Relaxed structures from a DFT study of Ce on Zr's site in ZrSiO4 (I41/amd)

They can include metastable forms and reference structures, such as a clean host or a free molecule. Learned potentials proposed many of the starting structures, and made any amorphous part.

A periodic cell (CeO64Si16Zr15), relaxed in r2SCAN:
96
Lattice="6.6226 -6.6226 5.988 6.6226 6.6226 5.988 -6.6226 -6.6226 5.988" pbc="T T T"
O -1.224 -1.655 2.676
O 1.223 -1.655 2.675
Si 0 -1.656 3.742
Zr 3.313 1.657 3.741
O 3.298 -2.878 4.159
O 3.299 -0.434 4.16
O 0 -2.88 4.807
O 0 -0.433 4.809
Si 3.252 -1.656 5.223
Zr 0 -4.961 5.252
O -4.534 -4.964 5.661
O -2.094 -4.964 5.666
O 2.094 -4.965 5.666
O 4.534 -4.964 5.662
O 2.094 1.651 5.666
O 4.535 1.652 5.661
O 2.043 -1.657 6.297
O 4.437 -1.657 6.329
Si -3.315 -4.964 6.735
Si 3.315 -4.964 6.736
Zr 0.001 -1.658 6.737
Ce 6.623 -1.655 6.736
Si 3.316 1.651 6.735
Zr 6.622 4.967 6.734
O 6.624 -3.842 7.143
O 6.623 0.53 7.142
O 0 -6.186 7.17
O 6.622 -6.237 7.174
O 0 -3.745 7.157
O 6.624 2.926 7.176
O -3.315 -6.186 7.805
O 3.315 -6.186 7.805
O -3.314 -3.746 7.81
O 3.315 -3.745 7.81
O 3.315 0.432 7.809
O 3.315 2.872 7.806
Zr -3.318 -8.278 8.222
Zr 3.318 -8.279 8.22
Si 0 -4.961 8.232
Si 6.623 -5.027 8.248
Zr 3.292 -1.656 8.247
Si 6.623 1.715 8.248
O -1.23 -8.279 8.627
O 1.229 -8.28 8.628
O -1.218 -1.656 8.661
O 1.219 -1.656 8.661
O 5.362 -1.657 8.762
O 7.883 -1.656 8.762
O 5.401 -4.981 9.312
O 7.844 -4.982 9.312
O -1.224 -4.943 9.298
O 1.224 -4.943 9.298
O 5.402 1.667 9.312
O 7.844 1.667 9.312
Si 0 -8.279 9.681
Zr 3.309 -4.966 9.729
Si 0 -1.656 9.73
Zr 3.311 1.652 9.729
Zr 9.936 1.653 9.73
Si 6.623 -1.657 9.779
O 3.325 -9.5 10.147
O 3.324 -7.058 10.148
O 3.286 -2.881 10.162
O 9.959 -2.881 10.162
O 3.287 -0.432 10.162
O 9.96 -0.432 10.162
O -0.001 -9.54 10.699
O 0 -7.019 10.698
O 0 -2.875 10.798
O 6.623 -2.886 10.832
O 0 -0.438 10.798
O 6.622 -0.427 10.832
Zr -0.001 -11.611 11.214
Si 3.372 -8.279 11.211
Zr 6.625 -4.974 11.238
Zr 0.001 -4.948 11.214
Si 3.305 -1.657 11.226
Si 9.941 -1.657 11.227
O 2.089 -4.971 11.649
O 4.53 -4.971 11.654
O 2.187 -8.28 12.317
O 4.581 -8.279 12.285
O 2.09 -1.656 12.303
O 4.529 -1.657 12.289
O 8.717 -1.657 12.289
O 11.157 -1.656 12.302
Si 3.308 -4.972 12.724
Zr 6.624 -1.656 12.724
O 6.624 -6.19 13.145
O 6.623 -3.751 13.159
O 3.309 -6.192 13.798
O 3.308 -3.75 13.794
Zr 3.331 -8.281 14.235
Si 6.623 -4.975 14.221
O 5.398 -4.993 15.286
O 7.848 -4.992 15.287

A periodic cell (CeO64Si16Zr15, charge +2), relaxed in r2SCAN with forces of up to 0.20 eV/Å left:
96
Lattice="6.6226 -6.6226 5.988 6.6226 6.6226 5.988 -6.6226 -6.6226 5.988" pbc="T T T"
O -1.187 -1.719 2.639
O 1.243 -1.672 2.716
Si -0.009 -1.681 3.748
Zr 3.306 1.647 3.761
O 3.302 -2.855 4.165
O 3.243 -0.425 4.167
O -0.081 -2.883 4.84
O -0.09 -0.465 4.825
Zr -0.011 -4.976 5.249
Si 3.174 -1.642 5.226
O -4.543 -4.944 5.67
O -2.104 -4.941 5.671
O 2.083 -4.894 5.653
O 4.535 -4.929 5.661
O 4.55 1.612 5.665
O 2.098 1.655 5.68
O 1.97 -1.673 6.3
O 4.375 -1.581 6.321
Si -3.324 -4.933 6.745
Si 3.306 -4.922 6.722
Zr -0.062 -1.673 6.72
Si 3.326 1.643 6.742
Ce 6.432 -1.763 6.846
Zr 6.668 4.946 6.765
O 6.597 0.482 7.103
O 6.618 -6.262 7.189
O 0.05 -6.197 7.164
O 6.665 -3.874 7.173
O -0.072 -3.75 7.193
O 6.641 2.882 7.164
O -3.292 -6.154 7.822
O 3.293 -6.157 7.76
O -3.376 -3.698 7.814
O 3.331 -3.703 7.807
O 3.293 0.429 7.826
O 3.359 2.868 7.801
Zr 3.388 -8.267 8.144
Si 0.008 -4.988 8.243
Si 6.612 1.661 8.237
Zr -3.295 -8.258 8.25
Si 6.638 -5.067 8.275
Zr 3.226 -1.627 8.286
O 1.302 -8.44 8.569
O 1.192 -1.67 8.648
O -1.22 -1.66 8.665
O 7.87 -1.677 8.699
O -1.148 -8.147 8.764
O 5.354 -1.678 8.809
O 5.414 -4.956 9.321
O 7.848 -5.033 9.343
O 1.235 -4.937 9.308
O 5.394 1.628 9.307
O 7.83 1.65 9.306
O -1.181 -5.07 9.36
Si 0.14 -8.473 9.653
Zr 3.336 -4.909 9.708
Si 0.004 -1.663 9.734
Zr 3.302 1.663 9.734
Zr 9.923 1.684 9.731
Si 6.652 -1.672 9.797
O 3.503 -7.001 9.991
O 3.277 -9.47 10.128
O 9.995 -2.874 10.18
O 3.291 -2.848 10.183
O 3.284 -0.42 10.187
O 9.969 -0.423 10.18
O -0.047 -9.596 10.759
O 0.691 -7.204 10.768
O 0.006 -2.878 10.806
O 6.672 -2.896 10.844
O 0.018 -0.468 10.813
O 6.664 -0.439 10.831
Si 3.321 -8.169 11.046
Zr -0.006 -11.679 11.225
Zr 0.033 -4.872 11.235
Si 9.973 -1.648 11.241
Zr 6.616 -4.988 11.257
Si 3.334 -1.636 11.264
O 2.101 -4.946 11.644
O 1.751 -7.773 11.672
O 4.528 -4.976 11.661
O 8.745 -1.651 12.278
O 11.2 -1.65 12.29
O 2.12 -1.648 12.343
O 4.563 -1.641 12.331
O 4.227 -8.247 12.356
Si 3.311 -4.963 12.735
Zr 6.658 -1.665 12.714
O 6.601 -6.218 13.144
O 6.579 -3.761 13.181
O 3.236 -6.2 13.799
O 3.341 -3.744 13.813
Si 6.604 -5.004 14.226
Zr 3.365 -8.253 14.359
O 5.386 -5.043 15.296
O 7.832 -4.995 15.291

A periodic cell (CeO64Si16Zr15, charge -2, atomic moments summing to 1.7 μB), relaxed in r2SCAN with forces of up to 0.12 eV/Å left:
96
Lattice="6.6226 -6.6226 5.988 6.6226 6.6226 5.988 -6.6226 -6.6226 5.988" pbc="T T T"
O -1.224 -1.654 2.683
O 1.224 -1.654 2.682
Si 0 -1.656 3.742
Zr 3.314 1.657 3.741
O 3.286 -2.87 4.153
O 3.286 -0.442 4.157
O 0.001 -2.882 4.8
O 0.001 -0.433 4.803
Zr 0.001 -4.959 5.245
Si 3.226 -1.658 5.225
O -4.532 -4.966 5.664
O -2.088 -4.96 5.677
O 2.088 -4.96 5.678
O 4.532 -4.966 5.663
O 2.088 1.651 5.678
O 4.532 1.656 5.664
O 1.998 -1.658 6.275
O 4.366 -1.659 6.348
Si -3.315 -4.963 6.735
Si 3.316 -4.963 6.736
Zr 0.001 -1.657 6.746
Ce 6.624 -1.656 6.737
Si 3.316 1.652 6.736
Zr 6.623 4.966 6.726
O 6.624 -3.914 7.124
O 6.621 0.601 7.12
O 6.622 -6.281 7.195
O -0.001 -6.182 7.174
O -0.001 -3.747 7.151
O 6.622 2.969 7.198
O -3.316 -6.191 7.793
O 3.318 -6.191 7.793
O -3.311 -3.747 7.809
O 3.313 -3.747 7.809
O 3.311 0.434 7.806
O 3.318 2.878 7.796
Zr -3.32 -8.278 8.227
Zr 3.32 -8.278 8.226
Si 6.623 -5.055 8.247
Si 0 -4.956 8.234
Si 6.622 1.739 8.246
Zr 3.304 -1.656 8.252
O -1.228 -8.278 8.607
O 1.228 -8.277 8.606
O -1.218 -1.655 8.663
O 1.217 -1.655 8.662
O 5.334 -1.656 8.829
O 7.911 -1.655 8.829
O 5.409 -4.996 9.318
O 7.837 -4.996 9.317
O -1.224 -4.928 9.288
O 1.224 -4.928 9.287
O 5.41 1.677 9.318
O 7.836 1.677 9.316
Si 0.001 -8.278 9.668
Zr 3.308 -4.966 9.729
Si 0 -1.656 9.73
Zr 3.309 1.651 9.73
Zr 9.937 1.651 9.73
Si 6.623 -1.656 9.792
O 3.336 -9.493 10.141
O 3.337 -7.065 10.144
O 3.27 -2.881 10.17
O 9.975 -2.881 10.17
O 3.27 -0.432 10.173
O 9.976 -0.433 10.173
O 0.001 -9.567 10.63
O 0.001 -6.99 10.632
O 0 -2.875 10.796
O 0.001 -0.439 10.798
O 6.623 -2.886 10.851
O 6.623 -0.43 10.854
Zr 0.001 -11.597 11.209
Si 3.397 -8.28 11.213
Zr 0 -4.96 11.209
Zr 6.623 -4.976 11.233
Si 3.299 -1.658 11.225
Si 9.946 -1.658 11.225
O 2.091 -4.966 11.652
O 4.535 -4.972 11.664
O 2.258 -8.28 12.337
O 4.626 -8.281 12.262
O 2.091 -1.659 12.309
O 4.527 -1.658 12.284
O 8.719 -1.659 12.284
O 11.155 -1.659 12.308
Si 3.308 -4.971 12.724
Zr 6.623 -1.657 12.724
O 6.622 -6.187 13.137
O 6.623 -3.753 13.165
O 3.313 -6.188 13.794
O 3.307 -3.745 13.784
Zr 3.318 -8.279 14.239
Si 6.623 -4.981 14.223
O 5.399 -5.011 15.277
O 7.847 -5.011 15.276

A periodic cell (CeO64Si16Zr15, charge -1, atomic moments summing to 0.9 μB), relaxed in r2SCAN with forces of up to 0.26 eV/Å left:
96
Lattice="6.6226 -6.6226 5.988 6.6226 6.6226 5.988 -6.6226 -6.6226 5.988" pbc="T T T"
O -1.226 -1.656 2.682
O 1.228 -1.656 2.683
Si 0 -1.655 3.742
Zr 3.316 1.661 3.743
O 3.288 -2.874 4.151
O 3.287 -0.434 4.151
O 0.001 -2.881 4.803
O 0.001 -0.426 4.8
Zr 0 -4.959 5.248
Si 3.224 -1.654 5.22
O -4.526 -4.966 5.659
O -2.092 -4.961 5.67
O 2.093 -4.961 5.67
O 4.529 -4.966 5.657
O 2.092 1.652 5.67
O 4.528 1.656 5.66
O 1.999 -1.653 6.273
O 4.368 -1.654 6.339
Si -3.314 -4.962 6.737
Si 3.316 -4.962 6.735
Zr -0.001 -1.651 6.742
Ce 6.625 -1.659 6.735
Si 3.315 1.653 6.737
Zr 6.623 4.969 6.73
O 6.624 -3.911 7.134
O 6.624 0.604 7.136
O 6.624 -6.277 7.2
O 0.001 -6.179 7.175
O 0.001 -3.745 7.154
O 6.623 2.967 7.197
O -3.315 -6.186 7.802
O 3.317 -6.185 7.801
O 3.311 -3.75 7.814
O -3.31 -3.749 7.814
O 3.312 0.439 7.814
O 3.316 2.877 7.801
Zr -3.318 -8.279 8.217
Zr 3.321 -8.278 8.222
Si 0.001 -4.955 8.236
Zr 3.311 -1.656 8.242
Si 6.624 -5.053 8.255
Si 6.623 1.747 8.257
O -1.229 -8.275 8.611
O 1.231 -8.274 8.609
O -1.221 -1.653 8.663
O 1.221 -1.653 8.663
O 5.329 -1.655 8.823
O 7.916 -1.656 8.825
O 5.402 -4.991 9.321
O 7.846 -4.99 9.322
O -1.23 -4.927 9.29
O 1.232 -4.926 9.289
O 5.399 1.684 9.32
O 7.847 1.685 9.321
Si 0.002 -8.275 9.673
Zr 3.312 -4.961 9.732
Si 0 -1.653 9.729
Zr 3.306 1.656 9.73
Zr 9.939 1.654 9.728
Si 6.622 -1.655 9.785
O 3.336 -9.498 10.139
O 3.337 -7.054 10.138
O 3.272 -2.884 10.169
O 9.974 -2.885 10.169
O 3.274 -0.423 10.169
O 9.972 -0.423 10.169
O 0.002 -9.569 10.633
O 0.002 -6.982 10.635
O 0 -2.874 10.796
O 6.623 -2.884 10.848
O 0 -0.433 10.798
O 6.623 -0.424 10.846
Zr 0.003 -11.585 11.219
Si 3.399 -8.276 11.205
Zr 0 -4.963 11.216
Zr 6.621 -4.972 11.24
Si 3.302 -1.654 11.223
Si 9.945 -1.654 11.222
O 2.094 -4.965 11.647
O 4.532 -4.97 11.658
O 2.256 -8.277 12.325
O 4.623 -8.276 12.26
O 2.091 -1.654 12.304
O 4.527 -1.653 12.283
O 8.72 -1.654 12.284
O 11.154 -1.654 12.305
Si 3.309 -4.969 12.723
Zr 6.621 -1.655 12.721
O 6.624 -6.184 13.142
O 6.624 -3.749 13.165
O 3.311 -6.181 13.801
O 3.307 -3.746 13.789
Zr 3.311 -8.276 14.228
Si 6.623 -4.975 14.225
O 5.394 -5.003 15.28
O 7.853 -5.004 15.279

A periodic cell (CeO168Si42Zr41), relaxed in r2SCAN:
252
Lattice="-13.2452 0 5.988 -6.6226 -13.2452 0 3.3113 3.3113 14.9701" pbc="T T T"
O -4.422 -8.279 0.346
Si -3.314 -4.97 0.749
O -6.622 -12.878 1.185
O -6.622 -10.48 1.153
O -9.928 -12.808 1.819
O -3.31 -6.189 1.826
O -3.317 -3.75 1.82
Zr -3.311 -1.656 2.245
Si -6.621 -11.665 2.258
Si -6.624 -4.892 2.257
O -1.223 -1.678 2.674
O -5.399 -1.632 2.674
O -7.876 -8.279 2.771
O -5.36 -8.28 2.771
O -12.024 -11.586 3.318
O -7.841 -11.617 3.326
O -7.844 -4.94 3.325
O -5.404 -4.941 3.324
Zr -9.934 -11.592 3.746
Zr -9.938 -4.965 3.745
Zr -3.312 -4.966 3.746
Si -6.621 -1.643 3.743
Si -6.618 -8.28 3.793
O -9.949 -9.5 4.176
O -9.951 -7.056 4.177
O -3.283 -7.057 4.179
O -9.933 -2.875 4.165
O -3.313 -2.876 4.167
O -3.31 -0.436 4.167
O -13.229 -9.501 4.813
O -6.617 -9.508 4.849
O -13.229 -7.059 4.813
O -6.618 -7.05 4.848
O -6.622 -2.864 4.815
O -6.622 -0.428 4.821
O -0.002 -0.448 4.816
Zr -13.243 -11.588 5.245
Si -9.925 -8.279 5.245
Zr -13.246 -4.978 5.24
Zr -6.626 -4.958 5.249
Si -9.934 -1.658 5.24
Si -3.312 -1.656 5.239
Zr -6.621 -11.6 5.251
O -17.776 -11.594 5.661
O -15.336 -11.586 5.668
O -11.153 -11.592 5.665
O -8.713 -11.587 5.666
O -11.156 -4.964 5.666
O -8.718 -4.968 5.665
O -4.535 -4.969 5.665
O -2.094 -4.963 5.666
O -15.271 -8.28 6.301
O -11.139 -8.28 6.323
O -8.704 -8.279 6.314
O -4.523 -8.28 6.315
O -11.153 -1.666 6.311
O -8.715 -1.655 6.312
O -4.532 -1.654 6.311
O -2.093 -1.657 6.312
Si -16.558 -11.589 6.737
Si -9.933 -11.588 6.737
Zr -13.214 -8.285 6.744
Si -9.937 -4.968 6.738
Si -3.316 -4.967 6.735
Zr -13.245 -1.689 6.734
Zr -6.624 -1.652 6.738
Zr -6.614 -8.28 6.754
O -13.237 -10.373 7.165
O -6.62 -10.374 7.172
O -13.239 -6.199 7.165
O -6.63 -6.185 7.169
O -13.249 -3.765 7.161
O -6.632 -3.744 7.159
O -6.624 0.435 7.164
O 0.001 0.432 7.161
O -16.553 -10.371 7.814
O -9.93 -10.369 7.811
O -9.935 -6.188 7.809
O -3.316 -6.187 7.807
O -9.936 -3.749 7.811
O -3.318 -3.746 7.806
O -9.937 0.435 7.807
O -3.311 0.437 7.807
Si -13.243 -11.592 8.237
Zr -9.923 -8.278 8.238
Zr -3.304 -8.282 8.234
Si -13.247 -4.981 8.236
Si -6.632 -4.962 8.233
Zr -9.936 -1.658 8.234
Zr -3.313 -1.653 8.231
Si 0.002 1.649 8.237
Zr -16.522 -8.28 8.252
O -14.449 -8.284 8.665
O -12.011 -8.283 8.668
O -7.836 -8.278 8.662
O -5.398 -8.28 8.661
O -12.024 -1.679 8.663
O -7.845 -1.655 8.657
O -5.405 -1.654 8.656
O -1.222 -1.656 8.657
O -18.646 -11.618 9.313
O -14.463 -11.591 9.308
O -12.023 -11.591 9.308
O -14.467 -4.974 9.307
O -12.028 -4.974 9.307
O -7.849 -4.962 9.307
O -5.411 -4.96 9.298
O -1.218 1.648 9.308
O 1.222 1.649 9.308
Zr -16.552 -11.593 9.735
Zr -9.931 -11.587 9.728
Si -13.232 -8.283 9.738
Si -6.617 -8.28 9.734
Zr -9.94 -4.966 9.73
Zr -3.32 -4.966 9.715
Si -13.246 -1.669 9.731
Si -6.625 -1.654 9.729
Si -0.003 -1.656 9.729
O -3.313 -0.43 10.144
O -16.528 -9.502 10.167
O -9.926 -9.496 10.156
O -9.928 -7.057 10.156
O -3.311 -7.062 10.154
O -9.934 -2.876 10.157
O -3.314 -2.871 10.152
O -9.932 -0.437 10.153
O -13.237 -9.502 10.808
O -6.623 -9.501 10.802
O -13.239 -7.062 10.806
O -6.618 -7.059 10.802
O -13.247 -2.884 10.807
O -6.624 -2.872 10.801
O -6.627 -0.434 10.801
O 0.004 -0.436 10.802
Si -16.544 -8.279 11.236
Si -9.93 -8.277 11.228
Si -3.31 -8.287 11.221
Zr -13.251 -4.971 11.228
Zr -6.636 -4.965 11.217
Si -9.935 -1.655 11.227
Si -3.313 -1.646 11.22
Zr -6.621 1.654 11.229
Zr 0.002 1.653 11.226
O -11.163 -4.965 11.646
O -4.545 -4.966 11.62
O -2.089 -4.966 11.619
O -4.529 1.663 11.65
O -2.09 1.663 11.65
O -17.773 -11.591 11.654
O -15.333 -11.596 11.654
O -8.727 -4.964 11.652
O 2.093 1.65 11.65
O -15.327 -8.279 12.311
O -11.151 -8.276 12.298
O -8.711 -8.274 12.301
O -4.532 -8.306 12.29
O -11.156 -1.652 12.298
O -8.716 -1.652 12.301
O -4.535 -1.628 12.289
O -2.091 -1.629 12.289
Zr -13.239 -8.281 12.729
Zr -6.622 -8.281 12.722
Si -9.949 -4.962 12.722
Si -3.317 -4.967 12.676
Zr -13.246 -1.66 12.725
Zr -6.626 -1.652 12.72
Zr 0 -1.654 12.721
Si -9.931 1.654 12.725
Si -3.309 1.67 12.72
O -6.622 -10.371 13.149
O -13.248 -6.188 13.148
O -6.65 -6.186 13.141
O -13.248 -3.748 13.148
O -6.649 -3.745 13.14
O -6.622 0.437 13.15
O 0 0.436 13.148
O -13.244 -10.37 13.15
O -3.314 -6.226 13.697
O -3.314 -3.708 13.697
O -16.554 -10.372 13.796
O -9.932 -10.355 13.791
O -9.957 -6.184 13.791
O -9.958 -3.741 13.79
O -9.933 0.435 13.798
O -3.31 0.452 13.792
Zr -9.933 -8.266 14.22
Zr -3.311 -8.311 14.205
Si -13.256 -4.968 14.217
Si -6.696 -4.966 14.207
Zr -9.937 -1.654 14.221
Zr -3.313 -1.622 14.204
Si -6.622 1.656 14.223
Si 0 1.655 14.221
O -14.462 -8.281 14.649
O -12.023 -8.276 14.647
O -7.841 -8.271 14.649
O -5.403 -8.282 14.641
O -12.028 -1.656 14.645
O -7.844 -1.66 14.648
O -5.404 -1.651 14.64
O -1.221 -1.652 14.642
O -14.476 -4.967 15.283
O -12.042 -4.967 15.295
O -7.909 -4.964 15.278
O -5.511 -4.967 15.312
O 1.22 1.645 15.292
O -7.841 1.654 15.294
O -5.401 1.663 15.293
O -1.219 1.665 15.292
Si -13.242 -8.279 15.72
Si -6.62 -8.276 15.719
Zr -9.963 -4.96 15.719
Ce -3.31 -4.968 15.717
Si -6.622 -1.657 15.718
Zr -9.932 1.653 15.716
Zr -3.31 1.689 15.715
O -16.553 -9.504 16.134
O -9.933 -9.48 16.142
O -9.941 -7.047 16.146
O -9.943 -2.873 16.143
O -3.313 -2.765 16.122
O -9.934 -0.436 16.143
O -3.313 -0.368 16.155
O -13.238 -9.499 16.792
O -13.247 -7.059 16.791
O -6.624 -7.057 16.795
O -13.251 -2.875 16.789
O -6.624 -2.875 16.794
O -6.619 -0.436 16.788
Si -9.935 -8.265 17.219
Zr -13.248 -4.967 17.207
Zr -6.649 -4.966 17.23
Si -9.936 -1.654 17.216
Zr -6.619 1.656 17.214
O -11.156 -4.966 17.646
O -8.72 -4.966 17.639
O -8.711 1.649 17.638
O -4.531 1.679 17.645
O -15.334 -8.304 18.279
O -11.153 -8.274 18.292
O -11.155 -1.657 18.289
O -8.715 -1.656 18.286
Zr -13.244 -8.281 18.711
Si -9.933 -4.969 18.715
Si -9.932 1.643 18.708
O -13.224 -6.188 19.131
O -13.225 -3.747 19.131
O -6.624 2.875 19.139
O -9.933 0.422 19.779
O -9.932 2.86 19.781
Si -13.172 -4.967 20.198
O -12.027 -1.663 20.637

A periodic cell (CeO168Si42Zr41, charge -1, atomic moments summing to 0.9 μB), relaxed in r2SCAN:
252
Lattice="-13.2452 0 5.988 -6.6226 -13.2452 0 3.3113 3.3113 14.9701" pbc="T T T"
O -4.351 -8.278 0.361
Si -3.314 -4.968 0.749
O -6.621 -10.55 1.134
O -6.622 -12.933 1.21
O -9.924 -12.811 1.817
O -3.303 -6.179 1.834
O -3.321 -3.745 1.819
Zr -3.311 -1.655 2.246
Si -6.621 -11.696 2.254
Si -6.625 -4.855 2.256
O -1.226 -1.696 2.681
O -5.396 -1.614 2.681
O -7.909 -8.284 2.834
O -5.326 -8.286 2.834
O -12.024 -11.591 3.317
O -7.837 -11.632 3.333
O -7.841 -4.92 3.333
O -5.408 -4.922 3.332
Zr -9.931 -11.587 3.745
Zr -9.935 -4.968 3.745
Zr -3.316 -4.969 3.746
Si -6.62 -1.633 3.745
Si -6.617 -8.282 3.802
O -9.965 -9.508 4.186
O -9.965 -7.048 4.186
O -3.267 -7.05 4.188
O -9.932 -2.875 4.164
O -3.316 -2.877 4.17
O -3.306 -0.435 4.17
O -13.207 -9.502 4.807
O -13.209 -7.055 4.807
O -6.622 -2.858 4.815
O -0.003 -0.454 4.816
O -6.622 -0.422 4.826
O -6.616 -9.51 4.869
O -6.616 -7.05 4.864
Zr -13.242 -11.582 5.243
Zr -6.621 -11.596 5.25
Si -9.924 -8.279 5.241
Zr -13.245 -4.981 5.238
Zr -6.626 -4.962 5.249
Si -9.933 -1.658 5.239
Si -3.312 -1.655 5.239
O -17.766 -11.6 5.654
O -15.33 -11.584 5.672
O -11.153 -11.599 5.668
O -8.712 -11.587 5.67
O -11.157 -4.957 5.668
O -8.718 -4.966 5.67
O -4.535 -4.968 5.668
O -2.094 -4.958 5.669
O -15.216 -8.281 6.278
O -11.13 -8.28 6.33
O -8.704 -8.279 6.314
O -4.518 -8.28 6.315
O -11.15 -1.673 6.312
O -8.714 -1.656 6.311
O -4.532 -1.653 6.312
O -2.093 -1.657 6.312
Si -16.555 -11.59 6.738
Si -9.933 -11.589 6.738
Zr -13.203 -8.285 6.747
Si -9.938 -4.967 6.739
Si -3.316 -4.966 6.737
Zr -13.246 -1.696 6.729
Zr -6.625 -1.651 6.734
Zr -6.613 -8.28 6.752
O -13.229 -10.375 7.167
O -6.62 -10.375 7.179
O -13.233 -6.2 7.167
O -6.633 -6.184 7.175
O -13.25 -3.77 7.16
O -6.635 -3.743 7.158
O -6.624 0.434 7.168
O 0.001 0.43 7.162
O -16.545 -10.38 7.823
O -9.931 -10.371 7.813
O -9.936 -6.187 7.811
O -3.316 -6.187 7.806
O -9.935 -3.75 7.814
O -3.319 -3.744 7.806
O -9.937 0.43 7.805
O -3.311 0.436 7.807
Si -13.242 -11.593 8.238
Zr -16.539 -8.279 8.242
Zr -9.921 -8.278 8.237
Zr -3.305 -8.281 8.235
Si -13.248 -4.983 8.236
Si -6.635 -4.96 8.233
Zr -9.939 -1.658 8.234
Zr -3.314 -1.653 8.232
Si 0.002 1.647 8.239
O -14.449 -8.285 8.662
O -12.007 -8.284 8.677
O -7.838 -8.279 8.662
O -5.398 -8.282 8.662
O -12.021 -1.697 8.671
O -7.846 -1.656 8.656
O -5.407 -1.652 8.656
O -1.222 -1.654 8.656
O -18.649 -11.634 9.32
O -14.461 -11.594 9.31
O -12.022 -11.592 9.309
O -14.467 -4.972 9.308
O -12.028 -4.975 9.306
O -7.851 -4.959 9.309
O -5.412 -4.957 9.293
O -1.218 1.643 9.309
O 1.222 1.647 9.309
Zr -16.556 -11.588 9.734
Si -13.237 -8.284 9.737
Si -6.618 -8.281 9.733
Zr -9.941 -4.966 9.733
Zr -3.322 -4.967 9.718
Si -13.247 -1.676 9.733
Si -6.626 -1.653 9.728
Si -0.003 -1.654 9.728
Zr -3.309 1.656 9.73
O -3.313 -0.43 10.14
O -16.509 -9.51 10.177
O -9.924 -9.498 10.158
O -9.927 -7.057 10.157
O -3.312 -7.067 10.153
O -9.931 -2.876 10.16
O -3.315 -2.865 10.151
O -9.93 -0.437 10.153
O -13.24 -9.503 10.809
O -6.631 -9.503 10.799
O -13.243 -7.064 10.807
O -6.62 -7.059 10.798
O -13.247 -2.889 10.812
O -6.626 -2.871 10.798
O -6.633 -0.432 10.798
O 0.009 -0.434 10.799
Si -16.54 -8.279 11.233
Si -9.929 -8.277 11.228
Si -3.31 -8.29 11.223
Zr -13.254 -4.973 11.227
Zr -6.631 -4.965 11.218
Si -9.934 -1.654 11.228
Si -3.314 -1.643 11.223
Zr -6.622 1.654 11.23
Zr 0.002 1.654 11.229
O -11.169 -4.966 11.642
O -4.546 -4.967 11.603
O -2.089 -4.967 11.603
O -4.53 1.662 11.65
O -2.091 1.66 11.649
O -17.773 -11.594 11.657
O -15.332 -11.602 11.657
O -8.733 -4.964 11.652
O 2.094 1.653 11.65
O -15.327 -8.279 12.315
O -11.153 -8.278 12.294
O -8.712 -8.273 12.301
O -4.541 -8.323 12.278
O -8.717 -1.651 12.302
O -11.157 -1.649 12.296
O -4.543 -1.611 12.28
O -2.084 -1.612 12.28
Zr -13.242 -8.281 12.728
Zr -6.618 -8.277 12.722
Si -9.957 -4.962 12.72
Si -3.318 -4.968 12.67
Zr -13.247 -1.661 12.721
Zr -6.622 -1.655 12.72
Zr -0.004 -1.657 12.721
Si -9.931 1.652 12.726
Si -3.31 1.666 12.721
O -13.246 -10.37 13.15
O -6.627 -10.371 13.147
O -13.248 -6.189 13.146
O -6.667 -6.182 13.133
O -13.248 -3.748 13.148
O -6.667 -3.748 13.132
O -6.626 0.438 13.149
O 0.003 0.436 13.146
O -3.315 -6.262 13.633
O -3.315 -3.675 13.635
O -16.553 -10.373 13.794
O -9.934 -10.351 13.784
O -9.977 -6.186 13.784
O -9.977 -3.737 13.783
O -9.934 0.434 13.799
O -3.311 0.452 13.794
Zr -9.933 -8.262 14.22
Zr -3.31 -8.289 14.214
Si -13.26 -4.969 14.215
Si -6.728 -4.965 14.209
Zr -9.938 -1.656 14.221
Zr -3.313 -1.638 14.212
Si -6.623 1.657 14.222
Si 0 1.655 14.22
O -14.461 -8.282 14.65
O -12.025 -8.277 14.643
O -5.412 -8.289 14.633
O -12.03 -1.654 14.642
O -5.413 -1.644 14.633
O -1.213 -1.645 14.635
O -7.847 -8.269 14.651
O -7.848 -1.66 14.65
O -14.481 -4.968 15.276
O -12.049 -4.966 15.296
O -7.964 -4.964 15.252
O -5.58 -4.962 15.326
O 1.218 1.64 15.291
O -7.843 1.655 15.292
O -5.404 1.669 15.292
O -1.219 1.671 15.291
Si -13.242 -8.28 15.719
Si -6.621 -8.277 15.719
Zr -9.971 -4.959 15.725
Ce -3.307 -4.955 15.725
Si -6.623 -1.654 15.718
Zr -9.932 1.656 15.717
Zr -3.31 1.7 15.712
O -16.553 -9.504 16.129
O -9.935 -9.473 16.141
O -9.948 -7.046 16.147
O -9.949 -2.868 16.142
O -3.313 -2.694 16.111
O -9.936 -0.433 16.144
O -3.313 -0.312 16.176
O -13.233 -9.499 16.79
O -13.245 -7.058 16.787
O -6.63 -7.065 16.801
O -13.25 -2.874 16.785
O -6.63 -2.864 16.802
O -6.617 -0.429 16.785
Si -9.935 -8.262 17.221
Zr -13.254 -4.967 17.209
Zr -6.63 -4.965 17.22
Si -9.938 -1.651 17.216
Zr -6.617 1.658 17.217
O -8.713 -4.963 17.631
O -8.711 1.652 17.637
O -11.153 -4.963 17.651
O -4.534 1.697 17.651
O -15.326 -8.32 18.268
O -11.153 -8.272 18.293
O -11.156 -1.656 18.289
O -8.715 -1.649 18.284
Zr -13.248 -8.278 18.712
Si -9.919 -4.967 18.712
Si -9.931 1.649 18.709
O -13.207 -6.184 19.124
O -13.209 -3.749 19.125
O -6.622 2.875 19.141
O -9.933 0.421 19.773
O -9.932 2.862 19.784
Si -13.139 -4.967 20.201
O -12.023 -1.664 20.639
